Simulation summary

Within revTPSS, Cs2LiCrH6 [P-3m1] (alternating spin-up and spin-down (0001) planes) (remark: doubtful: it includes the strain energy of another functional's geometry) is found to have an energy relative to the ferromagnetic start of 0.07 meV per Cr atom.
HfTi2Zn2Al2 [C2/m] (+0.75% biaxial strain in the (001) plane) was studied in r²SCAN, where its longest distance from Ti to its first shell of neighbours equals 2.951 Å and its strain normal to the (001) plane equals -0.521 %.
Within LDA, rock-salt ScSb [Fm-3m] is found to have a density of states within about 0.2 eV of the Fermi level of 0.185 states/eV per atom and a mean Fermi velocity of 6.872 10⁵ m/s.
Within PET-MAD-S 1.6 (machine-learned potential), BaLa2N2 [I4/mmm] (remark: without LO-TO splitting) is found to have a highest zone-center phonon frequency of 420 cm-1.
YbMnSb2 [P4/nmm] (udud magnetic order) was studied in r²SCAN (remark: 4f moments left out), where its density of states within about 0.4 eV of the Fermi level equals 0.542 states/eV per atom and its largest spin moment on one atom equals 3.951 μB. Experimentally, YbMnSb2 (orthorhombic Pnma) has an ordered moment of 3.17 μB (single crystal, for Mn, single-crystal neutron diffraction).
Within HSE, Y2SiMoO8 [I-4] is found to have a formation energy of -3.06 eV/atom.
chalcopyrite AgAlSe2 (biaxial ε∥ = +0.5%, (001) plane) was studied in HSE, where its volume equals 24.8 Å³/atom. Measurements on unstrained AgAlSe2 (I-42d) find a volume of 23.83 Å³/atom (diffraction).
MnOs4Co2Pd [I4/mmm] was studied in GGA-PBEsol, where its lowest optical phonon at the zone centre (negative if imaginary) equals -156.1 cm⁻¹.
Ga6AlPSb6 [Imm2] was studied in PET-OMAD-S (machine-learned potential), where its formation energy equals -0.15 eV/atom.
In2Ga2SSe3 [Pm] was studied in LDA, where its calculated smallest direct gap equals 0.569 eV.
Within SevenNet-l3i5 (machine-learned potential), RbKNaP [P63mc] is found to have an elastic constant C44 of 10.12 GPa, a Poisson's ratio (Hill average) of 0.276, a longitudinal speed of sound in a polycrystal of 3.602 km/s, a transverse speed of sound in a polycrystal of 2.003 km/s and an elastic Debye temperature of 206.9 K.
A15 Zr3Au [Pm-3n] (biaxial ε∥ = +1.5%, (111) plane) was studied in GGA-PBEsol, where its calculated band gap equals 0.00 eV. When unstrained Zr3Au (Pm-3n) is measured, the band gap is 0 eV (a metal, no gap).
Within r²SCAN, Sn5C4O [Immm] (biaxial ε∥ = -1.5%, (001) plane) is found to have a density of states within about 0.2 eV of the Fermi level of 0.129 states/eV per atom, an energy relative to the unstrained cell of 6.368 meV/atom and a mean in-plane stress, positive in tension of -5.067 GPa.
Within PET-OMat-S (machine-learned potential), YbSbO4 [I4_1/amd] (remark: without LO-TO splitting) is found to have a highest zone-center phonon frequency of 797 cm-1. As measured, YbSbO4 (monoclinic, alpha-PrSbO4 type, P21/c) has a highest zone-centre phonon of 746 cm⁻¹ (powder, Raman spectroscopy).
Within r²SCAN+D3(BJ), VSn3S8 [P3m1] is found to have a volume of 21.7 Å³/atom.
YFe2Al2 [I4/mmm] was studied in MACE-MPA-0 (machine-learned potential), where its formation energy equals -0.24 eV/atom.